boron nitride (BN) (Fmm2, orthorhombic), +1.5% (010) biaxial strain
functional: GW (G0W0 from PBE)
calculated smallest direct gap: 6.058 eV
observed: BN (hexagonal layered, P63/mmc): smallest direct gap = 6.36 eV (film, 300 K, photocurrent excitation spectroscopy)

CdI2-type hafnium(IV) selenide
functional: PBE+D3(BJ)
density: 7.696 g/cm³
mean distance to the nearest neighbour: 2.666 Å
lattice constant a: 3.713 Å
lattice constant c: 6.081 Å
mean distance from the Hf site to its 6 nearest neighbours: 2.666 Å
observed: density = 7.46 g/cm³, a = 3.75 Å (hexagonal)

ordered Sc0.5Al0.5N (P4/mmm, tetragonal), -1.2% (100) biaxial strain
functional: GW (G0W0 from LDA)
calculated smallest direct gap: 1.589 eV

LaNaAsI (P4/mmm, tetragonal)
functional: DFT (LDA)
bulk modulus: 47 GPa

FeEr2BaO5 (I4/mcm, tetragonal)
functional: PBE+U
lattice constant a: 6.520 Å
lattice constant c: 11.68 Å

elemental antimony (Sb) (Pm-3m, cubic), at a pressure of 3 GPa
functional: DFT-r2SCAN
density of states within about 0.2 eV of the Fermi level: 0.450 states/eV per atom
mean Fermi velocity: 16.42 10⁵ m/s

ordered PbS0.5Se0.5 (C2/m, monoclinic), +3% biaxial strain in (001), no Poisson relaxation
functional: DFT-r2SCAN
calculated band gap: 0.73 eV
observed: unstrained PbS0.5Se0.5 (alloy, Fm-3m): band gap = 0.33 eV (300 K)

B2 AuLu (Pm-3m, cubic), -3% biaxial strain in (111), no Poisson relaxation
functional: DFT-PBE
density of states within about 0.2 eV of the Fermi level: 0.473 states/eV per atom
mean Fermi velocity: 7.342 10⁵ m/s
energy relative to the unstrained cell: 30.11 meV/atom
mean in-plane stress, positive in tension: -7.684 GPa

PbSi3C3Sn (P3m1, trigonal), +0.8% (0001) biaxial strain
functional: optB88-vdW
remark: doubtful: the k-mesh, or the interpolation on it, may be too coarse
density of states within about 0.2 eV of the Fermi level: 0.212 states/eV per atom

Na2Zr3Cl8 (R3m)
functional: PET-MAD-S 1.6 (machine-learned potential)
formation energy: -1.91 eV/atom

WTiO4 (Cmmm), +2.4% uniaxial strain along [100]
functional: DFT-PBE
calculated band gap: 0.00 eV

Hf2FeLiO6 (R3, rhombohedral)
functional: r2SCAN+rVV10
largest spin moment on one atom: 3.940 μB

Pb2HfRuO6 (P4/mmm)
functional: DFT-r2SCAN
density: 9.881 g/cm³
mean distance to the nearest neighbour: 2.163 Å
lattice constant a: 4.054 Å
lattice constant c: 8.079 Å
mean distance from the Ru site to its 6 nearest neighbours: 2.005 Å

marcasite-type ruthenium diantimonide
functional: DFT-r2SCAN
longest distance from Ru to its first shell of neighbours: 2.661 Å

Li5AuCl6 (R3, rhombohedral), under uniaxial strain of +2.4% in the [0001] direction, other dimensions fixed
functional: DFT-PBE
energy relative to the unstrained cell: 1.197 meV/atom
uniaxial stress, positive in tension: 0.917 GPa

H2HfWO6 (R-3, rhombohedral)
functional: DFT-PBE
lattice constant a: 4.693 Å
lattice constant c: 14.52 Å
density: 8.278 g/cm³
mean distance to the nearest neighbour: 1.575 Å

chalcopyrite MgSiAs2 (I-42d)
functional: r2SCAN+D3(BJ)
volume: 23.0 Å³/atom

monoclinic double perovskite NiSr2TeO6
functional: DFT-r2SCAN
net magnetic moment: 0.20 μB/atom

MnNa3CPO7 (P21/m, monoclinic), uniaxial strain ∥ [010]: +1.6%
functional: mBJ
largest spin moment on one atom: 4.595 μB

rutile TiO2 (P42/mnm), -2% biaxial strain in the (001) plane
functional: PET-OMat-S (machine-learned potential)
remark: without LO-TO splitting
highest zone-center phonon frequency: 805 cm-1
observed: unstrained TiO2 (rutile, P42/mnm): highest zone-centre phonon = 826 cm⁻¹ (single crystal, B2g mode)

MoNb2TiN4 (P3m1, trigonal), +0.5% (11-20) biaxial strain
functional: DFT-r2SCAN
volume: 10.4 Å³/atom

hcp lutecium
functional: CHGNet 0.3.0 (machine-learned potential)
lowest optical phonon at the zone centre (negative if imaginary): 42.10 cm⁻¹

ordered Ge0.5Si0.5O2 (C2, monoclinic), -3% (001) biaxial strain
functional: DFT (LDA)
volume: 13.5 Å³/atom

tungsten triselenide (WSe3) (P4/nmm, tetragonal)
functional: DFT (LDA)
remark: doubtful: it relaxed to a cell whose proportions differ from the given one's by over 8%
volume: 31.3 Å³/atom

MgZnO2 (P3m1), +0.5% biaxial strain in the (0001) plane
functional: GW (G0W0 from PBE)
calculated smallest direct gap: 3.397 eV
observed: MgZnO2 (alloy, P63mc): band gap = 4.5 eV (film)

ordered In0.5Al1.5O3 (Cm, monoclinic)
functional: DFT-PBEsol
lattice constant a: 12.24 Å
lattice constant b: 3.047 Å
lattice constant c: 5.826 Å
density: 4.576 g/cm³
mean distance to the nearest neighbour: 1.824 Å
β of the conventional cell: 103.0 °

In6ZnGeN8 (P3m1, trigonal)
functional: SevenNet-0 (machine-learned potential)
elastic constant C44: 46.09 GPa

PtNiGeSi (Pmn21, orthorhombic)
functional: DFT-PBE
density of states within about 0.2 eV of the Fermi level: 0.300 states/eV per atom

InSc2YN4 (Cccm, orthorhombic)
functional: DFT-PBEsol
density: 5.888 g/cm³
mean distance to the nearest neighbour: 2.253 Å
lattice constant a: 6.515 Å
lattice constant b: 9.223 Å
lattice constant c: 6.564 Å

CaMgO2 (R-3m, rhombohedral)
functional: DFT-PBEsol
calculated smallest direct gap: 4.333 eV

RuTiBa2O6 (P4/mmm, tetragonal), -1.5% (001) biaxial strain
functional: DFT-PBEsol
strain normal to the (001) plane: 1.083 %

MgAg (Pm-3m), on the lattice of YAg
functional: WC
density of states within about 0.2 eV of the Fermi level: 0.342 states/eV per atom
mean Fermi velocity: 12.65 10⁵ m/s